{"compound": "trigonal ordered Cd0.5Zn0.5O", "space_group": "No. 156", "method": "DFT-PBE", "elastic stiffness c44 [GPa]": 20.91, "Poisson's ratio from the Hill-averaged bulk and shear moduli": 0.383, "polycrystalline P-wave velocity [km/s]": 4.801, "shear sound speed (polycrystalline) [km/s]": 2.090, "Debye temperature from elastic constants [K]": 288.3}
{"compound": "trigonal WMo3S3Se5", "space_group": "No. 156", "system": "(0001) biaxial strain, ε = -3.6%", "method": "DFT-PBEsol", "remark": "doubtful: the gap is so narrow that the bands may be inverted", "direction-averaged hole mass m_h (harmonic mean) [m_0]": 1.603}
{"compound": "CuCd", "space_group": "Pm-3m", "system": "+1.5% biaxial strain in the (001) plane", "method": "DFT-r2SCAN", "DOS near E_F (about ±0.2 eV) [states/eV per atom]": 0.249, "mean Fermi velocity ⟨v_F⟩ [10⁵ m/s]": 14.57, "direction-averaged in-plane stress σ_ip (positive for tension) [GPa]": 0.518}
{"compound": "trigonal InAlPSb", "space_group": "No. 156", "system": "(11-20) biaxial strain, ε = +2.25%", "method": "PET-OMAD-S (machine-learned potential)", "lowest ω_opt(Γ) (< 0 if imaginary) [cm^-1]": 49.46}
{"compound": "tetragonal CuS", "space_group": "No. 131", "system": "uniaxial strain ∥ [110]: -3%", "method": "r2SCAN+D4", "DOS near E_F (about ±0.2 eV) [states/eV per atom]": 0.383, "mean Fermi velocity ⟨v_F⟩ [10⁵ m/s]": 6.330, "strain energy [meV/atom]": -0.146, "uniaxial stress (tension positive) [GPa]": 0.068}
{"compound": "monoclinic LaCuS2", "space_group": "No. 14", "method": "DFT-PBEsol", "cell volume per atom [Å3/atom]": 19.9, "expt.": "volume 20.86 Å³/atom (diffraction)"}
{"compound": "TaV2RuCN3", "space_group": "P3m1", "method": "PET-OMAD-S (machine-learned potential)", "bulk elastic modulus [GPa]": 308}
{"compound": "hexagonal LiIr2Tl", "space_group": "No. 194", "method": "DFT-PBEsol", "ρ [g cm⁻³]": 15.08, "mean nearest-neighbour distance [Å]": 2.599, "lattice parameter a [Å]": 4.364, "cell length c [Å]": 7.953, "mean Ir-site bond distance (CN = 11) [Å]": 2.753}